Measurements on bulk As (black arsenic, Cmce) find a band gap of 0.3 eV (direct, bulk). When a 2D form of arsenolamprite (As) (number of layers: 2) is calculated with r²SCAN+D3(BJ), the computed band gap is 0.61 eV.
When a tetragonal Pb3S2Se(110) slab (No. 139) (film 6.0 angstroms in thickness) is calculated with PBE0@PBE, the computed band gap is 2.63 eV.
In experiments on bulk In3Y (Pm-3m), the band gap is 0 eV (a metal, no gap). We ran DFT-r2SCAN on an AuCu3-type In3Y(111) slab (film 5.4 angstroms in thickness) and found that its computed band gap is 0.00 eV.
We ran HSEsol on a 2D form of orthorhombic TiZrHf2N4Br4 (No. 42) (1-layer) and found that its computed band gap is 2.52 eV.
Measurements on bulk GaP (F-43m) find a band gap of 2.26 eV (300 K). When a GaP(110) slab (film 11.6 angstroms in thickness) is calculated with rSCAN, the computed band gap is 1.37 eV.
When WSSe (P3m1) is measured, the optical gap is 1.89 eV (film, 1 layer, 4 K, reflectance contrast and photoluminescence). When trigonal WSSe (No. 164) is calculated with DFT-PBE, the computed band gap is 0.72 eV.
Experimentally, GaPO4 (P3121) has a band gap of 7.1 eV. When berlinite-type GaPO4 is calculated with DFT-PBEsol, the computed band gap is 4.37 eV.
We ran DFT-HSE06 on Cd3ZnS4 (Amm2) and found that its computed band gap is 2.33 eV.
When trigonal Cr3Ag2Se4S2Te (No. 143) is calculated with DFT-PBEsol, the computed band gap is 0.00 eV.
Experiment gives bulk Al2O3 (sapphire, R-3c) a band gap of 8.86 eV (perpendicular orientation). When an α-Al2O3(0001) slab (No. 167) (film 4.3 angstroms in thickness) is calculated with DFT-r2SCAN, the computed band gap is 4.07 eV.
We ran GLLB-SC on MgPb4SnS6 (P2/m) and found that its computed band gap is 0.60 eV.
We ran revTPSS on orthorhombic Cu3Rh (No. 65) and found that its computed band gap is 0.00 eV.
When tetragonal TaAlO4 (No. 109) is calculated with LAK, the computed band gap is 3.39 eV.
We ran PBE0@PBE on a trigonal ZnCdS2(11-20) slab (No. 156) (film 7.9 angstroms in thickness) and found that its computed band gap is 3.95 eV.
Experiment gives bulk PdScSb (F-43m) a band gap of 0.23 eV. We ran DFT-r2SCAN on a half-Heusler PdScSb(110) slab (film 4.4 angstroms in thickness) and found that its computed band gap is 0.65 eV.
Experimentally, CsCl (Pm-3m) has a band gap of 8.3 eV. We ran PBE+D4 on cubic CsCl (No. 221) and found that its computed band gap is 5.14 eV.
We ran HSE06@PBE on cubic RbCs3H4 (No. 221) and found that its computed band gap is 2.64 eV.
In the lab, MoSSe (P3m1) shows a band gap of 1.96 eV (film, 1 layer, 13 K, scanning tunnelling spectroscopy). We ran PBE+D3(BJ) on a sheet of 3R-MoSSe (R3m) (3 layers) and found that its computed band gap is 0.33 eV.
When a monoclinic ZnCd2S3(100) slab (No. 5) (film 18.0 angstroms in thickness) is calculated with revPBE, the computed band gap is 1.72 eV.
When Ga2ScAlO6 (P1) is calculated with HSE06+D3(BJ)-ATM, the computed band gap is 4.89 eV.
We ran DFT-PBE on tetragonal PbBaO3 (No. 140) (remark: doubtful: the gap is so narrow that the bands may be crossed or inverted) and found that its computed band gap is 0.02 eV.
In the lab, Ga0.25Al0.75As (alloy, F-43m) shows a band gap of 2.0 eV (300 K, indirect, Schottky barrier photoresponse). When cubic GaAl3As4 (No. 215) is calculated with HSEsol, the computed band gap is 1.73 eV.
We ran PBE+D3(BJ) on orthorhombic Al3P2Sb (No. 44) and found that its computed band gap is 0.69 eV.
We ran DFT-PBE on an orthorhombic GeSnO4(010) slab (No. 65) (film 13.1 angstroms in thickness) and found that its computed band gap is 1.00 eV.